DFT results

Formula  Symmetry  Case  experimental value  Method  Remark  Computed E_gap [eV]
ordered Na0.8Li0.2Br  I4/mmm  -  -  HSE06+D3(BJ)  -  5.26
zinc-blende cadmium telluride  F-43m  -  band gap 1.45 eV (cubic)  HSE06@PBE  -  1.26
NaZnP  P4/nmm  -  -  HSE06@PBE  -  1.72
1T-hafnium diselenide  -  -  band gap 1.13 eV (CdI2 type, indirect, optical absorption)  hybrid DFT (HSE06)  -  0.91
TaNbW2S8  Pmm2  -  -  r2SCAN+rVV10  -  0.00
hcp magnesium  P63/mmc  at 1.5 GPa  Mg (P63/mmc) at ambient pressure: band gap 0 eV (a metal, no gap)  DFT (PBEsol)  -  0.00
Al2O3  R-3  +2% uniaxial strain along [0001], other dimensions held  unstrained Al2O3 (phase not stated): band gap 8.8 eV  GW (G0W0 from PBE)  -  8.40
LiInO2  R-3m  -1.5% uniaxial strain along [0001]  unstrained LiInO2 (tetragonal, I41/amd): band gap 4.0 eV (powder, UV-vis diffuse reflectance)  HSE06@PBE  -  3.87
InAl2P3  P3m1  -  -  GW (G0W0 from PBE)  -  1.86
CaMg2Bi2  P-3m1  -1.5% uniaxial deformation along [0001]  -  DFT (PBEsol)  -  0.51
Ba2AuSbS4  Pmmm  at 0.5 GPa  -  r2SCAN+D3(BJ)  -  0.00
K2AuInCl6  Fm-3m  -  -  DFT (PBEsol)  -  0.00
SnSiGe2  P3m1  +1.5% biaxial strain in the (0001) plane  -  DFT-LDA  -  0.00
GeZrO4  Cmmm  +2% uniaxial deformation along [010]  -  DFT-LDA  -  1.28
In4Ga3As7  R3m  -  -  rev-vdW-DF2  -  0.00
LiBr (lithium bromide)  P63/mmc  biaxially strained by -3% in the (10-10) plane, cell otherwise fixed  unstrained LiBr (Fm-3m): band gap 7.6 eV  GW (G0W0 from PBE)  -  7.23
Fe2PtNi  Pmmm  +2.4% strain along the [010] axis, no transverse cell relaxation  -  DFT-LDA  -  0.00
CdMg2ZnS3Se  Cm  (001) in-plane biaxial strain of +1.2%  -  PBEsol+D3(BJ)  -  2.01
ZrGeSi2O8  R3m  -  -  HSE06@PBE  -  5.68
21R-SiC  R3m  +1% uniaxial strain along [0001]  unstrained SiC (21R, R3m): band gap 2.86 eV (exciton energy gap, at 4.2 or 6 K)  GFN1-xTB (tight binding)  -  2.16
CuTlO2  P63/mmc  -  -  MS2  -  0.00
Sr2ZrSnO6  I4/m  (001) in-plane biaxial strain of +1.5%  -  PBE0@PBE  -  6.59
Cd3SnSe4  Cmmm  on the lattice of Cd3ZnSe4  -  DFT (PBEsol)  -  0.00
ordered Ga0.75Al0.25P  Pmm2  +1.12% shear, axes [100] and [010]  -  DFT (PBEsol)  doubtful: the k-points may have missed a band edge, or a crossing of bands  1.42
Mn6GaSn  P-6m2  +0.8% uniaxial deformation along [0001]  -  DFT (PBEsol)  -  0.00
Sn3S2Te  I4/mmm  on the lattice of Pb3S2Te  -  DFT-LDA  -  0.00
ordered Ge0.5Si2.5N4  Pm  biaxially strained by +3% in the (001) plane, cell otherwise fixed  -  HSE06@PBE  -  4.95
RbBe2BO3F2  R32  -  optical gap 8.18 eV (UV absorption edge)  WC  -  6.00
Pb2SbTaO6  Pmm2  at 1.5 GPa  -  DFT (PBEsol)  -  0.45
ordered Ge2.5Si0.5N4  Pm  (100) in-plane biaxial strain of +2%  -  HSEsol  -  3.68
YGa2N3  P3m1  fixed InGa2N3 cell  -  AM05  -  1.31
LiAgCuS2  C2/m  fixed LiAgCuSe2 cell  -  DFT (PBEsol)  -  0.00